Simulation summary

| compound | symmetry | case | observed | method | remark | result |
|---|---|---|---|---|---|---|
| BeCdO2 | P-4m2, No. 115 | - | - | SevenNet-l3i5 (machine-learned potential) | - | cell volume per atom 11.2 Å³ per atom |
| BaCdGe | P6_3/mmc, No. 194 | - | volume = 29.99 Å³/atom (diffraction) | DFT (LDA) | - | cell volume per atom 28.4 Å³ per atom |
| BaCaSr4In2O2 | I4/mmm | - | - | MACE-MPA-0 (machine-learned potential) | doubtful: the cell and its end members may not have kept one structure | mixing energy relative to BaSr2InO and CaSr2InO in the P4/mmm structure 10.17 meV/atom |
| BaPtGa3 | I4mm, No. 107 | - | - | hybrid DFT (HSE06) | - | cell volume per atom 22.0 Å³ per atom |
| cinnabar (HgS) | P3221 | -1.5% biaxial strain in the (10-10) plane | unstrained HgS (cinnabar, P3121): a = 4.149, c = 9.495 Å (298 K, X-ray diffraction), density = 8.12 g/cm³ (293 K) | r2SCAN+D3(BJ) | - | c 9.412 Å; calculated density 8.133 g/cm³; average nearest-neighbor distance 2.389 Å; minimum first-shell coordination distance d_min of Hg 2.387 Å; strain along the (10-10) plane normal 1.380 % |
| ScGe2TaO6 | Amm2, No. 38 | - | - | DFT-PBEsol | - | harmonic average of the effective mass of holes over crystal directions 0.800 m_e; Hill-averaged shear modulus GH 35.85 GPa; Young's modulus E in the Hill approximation 97.03 GPa; Poisson's ratio from the Hill-averaged bulk and shear moduli 0.353; speed of sound (longitudinal, polycrystalline) 5.191 km/s |
| In2CuAu | Amm2, No. 38 | - | - | MS-B86bl | doubtful | average Fermi velocity 10.35 10⁵ m/s |
| Ba6HfO8 | Fm-3m | at 1 GPa | - | DFT-PBEsol | - | cell volume per atom 20.0 Å³ per atom |